DFT results

compound	symmetry	system	theory	remark	result	observed
tetragonal Cd₂SO	P4/mmm	-	PET-MAD-S 1.6 (machine-learned potential)	-	volume 16.7 Å³/atom	-
GaAl2N3	P3m1	-	PBEsol	-	static permittivity 9.0	-
trigonal Al₃LuN₄	P3m1	-	PET-OMat-S (machine-learned potential)	-	volume 12.1 Å³/atom	-
orthorhombic Ge₂NCl	Pmn2₁	-	LDA	-	hole mass (harmonic mean over directions) 0.729 m_e	-
orthorhombic Sb₂Te₃	Immm	-	r2SCAN+D3(BJ)	-	density of states within about 0.2 eV of the Fermi level 0.606 states/eV per atom; energy relative to the Pnma structure 116.6 meV/atom	-
tetragonal ordered ZnS₀.₅Te₀.₅	P4̄m2	-	PBEsol	without LO-TO splitting	top optical phonon 266 cm-1	-
trigonal AlAgTi	P3m1	-	MACE-MPA-0 (machine-learned potential)	-	shear modulus (Hill average) 25.94 GPa; Young's modulus (Hill average) 71.25 GPa; elastic constant C11 136.8 GPa; elastic constant C12 82.02 GPa; elastic constant C13 57.18 GPa; elastic constant C33 176.9 GPa	-
MoCoSi	P-62m	-0.75% uniaxial strain along [11-20]	PBE	-	mean transverse strain 0.241 %	-
w-BN	-	-	GW (G0W0@PBE)	-	computed smallest direct gap 10.33 eV	BN (hexagonal (layered), P63/mmc): smallest direct gap = 6.42 eV (film, 300 K, photocurrent excitation spectroscopy)
cubic Li₃Sb	Fm3̄m	on the lattice of Li3Bi	PBE	-	static permittivity 29.5	-
monoclinic CdSbS₂Br	C2/m	-	PBEsol	-	lowest optical phonon at the zone centre (negative if imaginary) 35.27 cm⁻¹; mean electronic relative permittivity 9.132; long-wavelength refractive index (mean over directions) 3.022	-
Mg3FeAlO6	R3m	-	PBE+U	-	lattice constant a 3.230 Å; lattice constant c 40.70 Å	-
tetragonal SnMgO₂	P4mm	at 6 GPa	PBE+D3(BJ)	-	hole mass (harmonic mean over directions) 0.539 m_e	-
tetragonal Ni₂B	I4/mcm	+2% biaxial strain in the (100) plane, other dimensions held	PBE	-	mean distance to the nearest neighbour 2.149 Å; shortest distance from Ni to its first shell of neighbours 2.149 Å; longest distance from Ni to its first shell of neighbours 2.786 Å	-
Ba3In2O5F2	I4/mmm	-	LDA+U	-	computed band gap 1.76 eV	-
trigonal Al₂ScIn₃N₆	P31m	-2.4% uniaxial strain along [11-20]	r2SCAN	-	static permittivity 10.8	-
trigonal Al₂GaBSb₄	P3m1	-	PBEsol	-	energy of formation 0.15 eV/atom	-
triclinic GaScGeSiO₇	P1	-1% biaxial strain in the (001) plane	PBEsol	doubtful	hole mass (harmonic mean over directions) 2.046 m_e	-
hexagonal MoMg₂N₂F	P6̄m2	-	r2SCAN	doubtful: it includes the strain energy of another functional's geometry	energy of formation -1.32 eV/atom	-
tetragonal In₂O₂BrI	P4mm	-	B3LYP	-	computed smallest direct gap 1.629 eV	-
TiSiO4	F-43m	-	PBE	-	Poisson's ratio (Hill average) 0.393; longitudinal speed of sound in a polycrystal 8.867 km/s; transverse speed of sound in a polycrystal 3.728 km/s; elastic Debye temperature 455.4 K	-
Lu5Co19B6	P6/mmm	-	PBE	-	largest spin moment on one atom 1.620 μB	-
monoclinic AlCdS₂Cl	P2/m	at 1.5 GPa	r2SCAN	-	lattice constant a 4.253 Å; lattice constant b 3.432 Å; lattice constant c 7.740 Å; density 3.577 g/cm³; mean distance to the nearest neighbour 2.430 Å; shortest distance from S to its first shell of neighbours 2.302 Å	-
zinc-blende AlP	F-43m	-1.5% uniaxial strain along [001]	PBEsol	-	volume 20.3 Å³/atom	-